First-principles data

HISS predicts that rhombohedral MnAl<sub>2</sub>GeO<sub>6</sub> (space group R3) (remark: doubtful) has a hole mass (harmonic mean over directions) of 2.706 m_e.
MACE-MPA-0 (machine-learned potential) predicts that trigonal NiRhF<sub>6</sub> (space group P-31c) has an elastic constant C44 of 43.41 GPa, a Poisson's ratio (Hill average) of 0.171, a longitudinal speed of sound in a polycrystal of 4.325 km/s, a transverse speed of sound in a polycrystal of 2.724 km/s and an elastic Debye temperature of 387.2 K.
PBEsol gives hexagonal diamond Si (space group P63/mmc) (+2.25% shear strain between [0001] and [1-100]) an energy relative to the unstrained cell of 1.492 meV/atom and a shear stress of 1.058 GPa.
PET-MAD-S 1.6 (machine-learned potential) predicts that Sn7Ge5C2 (space group Cm) has a formation energy of 0.40 eV/atom.
PBEsol predicts that karelianite (vanadium sesquioxide) (at 3 GPa) has a magnetic moment of 0.43 μB/atom.
PBEsol gives In8Pb2AsP3 (space group Pm) a formation energy of -0.04 eV/atom.
HLE17 predicts that Mg2CdZnTe4 (space group Cm) (-1% uniaxial strain along [001]) has an electron effective mass of 0.19 m_e.
PBEsol gives monoclinic K<sub>3</sub>Ag<sub>2</sub>AuAs<sub>2</sub> (space group P2/c) an electron effective mass of 0.22 m_e.
HSE06 gives rhombohedral K<sub>2</sub>NaYCl<sub>6</sub> (space group R-3) (+3% biaxial strain in the (0001) plane, other dimensions held) a computed band gap of 6.55 eV.
In the lab, N2O (solid, Pa-3) at ambient pressure shows a density of 1.605 g/cm³ (78 K). HSE06+D3 predicts that orthorhombic N<sub>2</sub>O (nitrous oxide) (space group Pnma) (at 8 GPa) has a lattice constant a of 5.391 Å, a lattice constant b of 4.941 Å, a lattice constant c of 4.977 Å, a density of 2.205 g/cm³, a mean distance to the nearest neighbour of 1.142 Å and a shortest distance from O to its first shell of neighbours of 1.183 Å.
SevenNet-0+D3(BJ) (machine-learned potential) predicts that rhombohedral CdTl<sub>4</sub>P<sub>4</sub>Se (space group R3m) (+3.6% uniaxial strain along [1-100]) has an energy relative to the unstrained cell of 4.335 meV/atom and a uniaxial stress, positive in tension of 1.442 GPa.
SevenNet-0 (machine-learned potential) predicts that orthorhombic Fe<sub>2</sub>MnNi<sub>5</sub> (space group Pmmm) has a lowest optical phonon at the zone centre (negative if imaginary) of 113.5 cm⁻¹.
r²SCAN gives tetragonal VAl<sub>2</sub>Fe (space group I4/mmm) a density of states within about 0.4 eV of the Fermi level of 0.522 states/eV per atom, a spin polarisation near the Fermi level of 12.70 % and a largest spin moment on one atom of 2.260 μB.
HSE12s gives trigonal Mg<sub>6</sub>Ni<sub>2</sub>Ag (space group P-3m1) (on the lattice of Mg6Ir2Ag) a density of states within about 0.2 eV of the Fermi level of 0.351 states/eV per atom.
optB88-vdW gives cubic perovskite BaNbO3 (space group Pm-3m) a density of states within about 0.2 eV of the Fermi level of 0.258 states/eV per atom.
mBEEF predicts that tetragonal La<sub>2</sub>FeIr<sub>4</sub>Sn<sub>3</sub> (space group P-4m2) (on the lattice of La2FeIr4Ge3) has a density of states within about 0.2 eV of the Fermi level of 0.574 states/eV per atom, a spin polarisation near the Fermi level of -20.60 % and a largest spin moment on one atom of 2.749 μB.
r2SCAN+D3(BJ) predicts that hexagonal Te<sub>2</sub>Se (space group P6<sub>3</sub>mc) (-1.5% uniaxial strain along [0001]) has a hole mass (harmonic mean over directions) of 0.264 m_e, an energy relative to the unstrained cell of 0.634 meV/atom and a uniaxial stress, positive in tension of -0.432 GPa.
PET-OMat-S (machine-learned potential) predicts that monoclinic CoRuHf<sub>3</sub>Si<sub>4</sub> (space group Cm) (remark: without LO-TO splitting) has a highest zone-center phonon of 459 cm-1.
HSE06 gives orthorhombic B<sub>6</sub>NP<sub>5</sub> (space group Pmm2) (+1.5% biaxial strain in the (001) plane) a longest distance from B to its first shell of neighbours of 1.979 Å and a strain normal to the (001) plane of -0.671 %.
GW (G0W0@r2SCAN) predicts that Ti2N2S (space group Cmc21) (+2% uniaxial strain along [001], other dimensions held) has a computed smallest direct gap of 2.740 eV.
PBEsol gives TaMnNiRh (space group I-4m2) (+1.5% uniaxial strain along [001]) a lattice constant a of 3.713 Å, a lattice constant c of 7.664 Å, a density of 12.49 g/cm³, a mean distance to the nearest neighbour of 2.626 Å, a shortest distance from Rh to its first shell of neighbours of 2.626 Å and a longest distance from Rh to its first shell of neighbours of 2.668 Å.
In experiments on unstrained C7H6ClNO4S (P-1), the volume is 11.39 Å³/atom (298 K, diffraction). PET-OMat-S+D3(BJ) (machine-learned potential) gives triclinic C<sub>7</sub>H<sub>6</sub>ClNO<sub>4</sub>S (space group P-1) (-0.5% uniaxial strain along [001]) a volume of 10.8 Å³/atom.
r²SCAN gives monoclinic CuCo<sub>4</sub>Ni<sub>3</sub> (space group C2/m) a formation energy of 0.04 eV/atom.
HSE06 predicts that tetragonal Hf<sub>3</sub>Fe<sub>2</sub>Ni (space group I4/mmm) has a volume of 15.6 Å³/atom.